Computed values

Li2TaNbO6 (C2) by MACE-MPA-0+D3(BJ) (machine-learned potential) → volume per atom 12 Å³ per atom
magnesium cobaltite (MgCo2O4) (Pmmn) by PET-MAD-S 1.6 (machine-learned potential) → volume per atom 9 Å³ per atom
Mo4S4Se3Te (P3m1) by GFN1-xTB (tight binding) (remark: doubtful: it relaxed to a cell whose proportions differ from the given one's by over 8%) → volume per atom 19 Å³ per atom
TiZrHf2O8 (Cmm2), -2% uniaxial strain parallel to [100] by PET-MAD-S 1.6 (machine-learned potential) → volume per atom 12 Å³ per atom
BeSnS2 (P4mm) by vdW-DF-cx → volume per atom 20 Å³ per atom
Tl2PBr (P4/mmm) by GGA-PBE → volume per atom 28 Å³ per atom
cubic STO (Pm-3m) by SevenNet-l3i5 (machine-learned potential) → volume per atom 12 Å³ per atom; vs experimental value: volume = 11.91 Å³/atom (diffraction)
Co6Nb7 (R-3m), +2% (0001) biaxial strain by PET-MAD-S 1.6 (machine-learned potential) → volume per atom 15 Å³ per atom
L12 Pt3Mn by GGA-PBEsol → volume per atom 15 Å³ per atom; vs experimental value: volume = 14.80 Å³/atom (diffraction)
hexagonal close-packed lanthanum, +1% (0001) biaxial strain by GGA-PBE → volume per atom 38 Å³ per atom; vs experimental value: unstrained La (Fm-3m): volume = 37.30 Å³/atom (diffraction)
Al2LuLaO6 (I-42m), +1% (001) biaxial strain by GGA-PBEsol → volume per atom 10 Å³ per atom
ZnMgO2 (P3m1), +2.4% (0001) biaxial strain by GGA-PBE → volume per atom 13 Å³ per atom